DFT results

Formula & Space group & System & Functional & Calculated energy gap [eV] & observed \\
\hline
NbInBa$_{4}$O$_{8}$ & #12 & biaxial ε$_{∥}$ = +3%, (100) plane & DFT-r2SCAN & 2.80 & - \\
phenacite-type Ge$_{3}$N$_{4}$ & - & - & PW91 & 2.14 & - \\
PbF2 & P41212 & - & HSE06@PBE & 5.43 & PbF2 (Fm-3m): band gap = 5.84 eV (298 K, reflectance) \\
YNaF$_{4}$ & #166 & uniaxial [0001] strain of +1.5%, laterally clamped & DFT-HSE06 & 8.80 & - \\
AlScO$_{3}$ & #161 & - & DFT-HSE06 & 6.70 & - \\
tetragonal SnK$_{2}$Cl$_{6}$ & #128 & - & HSE06@PBE & 4.00 & - \\
In$_{2}$Ca$_{3}$As$_{4}$ & #58 & biaxial ε$_{∥}$ = -1.5%, (010) plane & HSEsol & 0.87 & - \\
hexagonal ZnTe & #186 & - & PBE0 & 2.85 & ZnTe (P63mc): band gap = 2.3 eV (nanostructure, micro-photoluminescence of single nanowires at room temperature) \\
ordered Ba0.5Ca0.5HfO3 & Pm & - & DFT (LDA) & 3.36 & - \\
CdY$_{2}$P$_{2}$Br$_{2}$ & #160 & - & TPSS & 0.51 & - \\
wurtzite AlN & P63mc & +0.75% biaxial strain in the (0001) plane & LAK & 5.19 & unstrained AlN (2H, P63mc): band gap = 6.2 eV (direct) \\
FeMnSr$_{2}$O$_{6}$ & #123 & - & HSEsol & 0.00 & - \\